Computed values

With r2SCAN, we obtain for TaW₄Mo in Pm, no. 6 a D(E) averaged from about 0.4 eV below to about 0.4 eV above EF of 0.397 states/eV per atom and a Γ-point frequency of the computational cell's topmost phonon branch of 262.9 cm^-1. With PBEsol, we obtain for PbCd2Se3 in P3m1 a directionally averaged hole effective mass (harmonic mean) of 0.833 mₑ. Calculations on Zr4Nb4Al3Ga in Amm2 with PBEsol yield a theoretical band-gap energy of 0.00 eV. With LDA, we obtain for Hf₂TaW₂N₅ in P3m1, no. 156 a formation energy from the elements of -1.26 eV per atom. With mTASK, we obtain for zinc-blende MgTe (uniaxially strained by -3.6% along [001]) a theoretical direct band gap of 5.242 eV. As measured, unstrained MgTe (zincblende, F-43m) has a band gap of 3.4 eV (direct, low temperature). Calculations on NaGaGeSeS₃ in P1, no. 1 with PBEsol yield a theoretical band-gap energy of 2.48 eV. Calculations on BaHgSbH in P4/nmm, no. 129 (at the lattice parameters of BaHgAsH) with PET-MAD-S 1.6 (machine-learned potential) (remark: without LO-TO splitting) yield a top zone-centre optical mode of 778 cm^-1. Calculations on SrZrO3 in R3c with MS-B86bl yield a volume of 14.3 Å^3/atom. When SrZrO3 (Pnma) is measured, the volume is 13.79 Å³/atom (diffraction). Calculations on Ti₂Ni₂InBi in I-42d, no. 122 with PBEsol (remark: doubtful) yield an electron effective mass of 0.76 mₑ. Calculations on BaMg₂As₂O₈ in R-3, no. 148 with PBEsol yield a lowest optical-branch frequency at the BZ center (negative for an imaginary mode) of 72.07 cm^-1, a mean high-frequency relative permittivity of 3.245, a lattice thermal conductivity at room temperature, averaged over x, y and z of 2.472 W/(m K), an in-plane (⊥ c) lattice thermal conductivity at room temperature of 3.088 W/(m K), a lattice contribution to the c-axis thermal conductivity at room temperature of 1.240 W/(m K) and a κl,avg (300 K, no isotope scattering) of 2.488 W/(m K). With r2SCAN, we obtain for MnFe₂Pt₃ in P2/m, no. 10 (remark: not the ground state; without LO-TO splitting) a top zone-centre optical mode of 247 cm^-1. With PBEsol, we obtain for Ti4O2PSe in P-6m2 a D(E) averaged from about 0.2 eV below to about 0.2 eV above EF of 0.645 states/eV per atom, a shear modulus (VRH average) of 82.06 GPa, a Young's modulus (Voigt–Reuss–Hill average) of 213.0 GPa, a single-crystal elastic constant C11 of 251.9 GPa, a single-crystal elastic constant C12 of 110.3 GPa and a single-crystal elastic constant C13 of 144.4 GPa. With rVV10, we obtain for SeTe2 in P1 (+1% biaxial strain in the (001) plane) an E_strain of 1.491 meV atom⁻¹ and a ⟨σ∥⟩ (tension positive) of 0.728 GPa. With PBEsol, we obtain for Cs₂ZnF₅ in P4/mmm, no. 123 (+1% equibiaxial strain in (001)) an E_strain of 0.431 meV atom⁻¹ and a ⟨σ∥⟩ (tension positive) of 0.294 GPa. Calculations on MgTiIrPt in I-4m2, no. 119 with AM05 (remark: doubtful: it includes the strain energy of another functional's geometry) yield a formation energy from the elements of -0.75 eV per atom. Calculations on lithium niobate-type MgTiO₃ with HSE06 yield a theoretical direct band gap of 5.249 eV. Experiment gives MgTiO3 (geikielite, R-3) a band gap of 3.7 eV.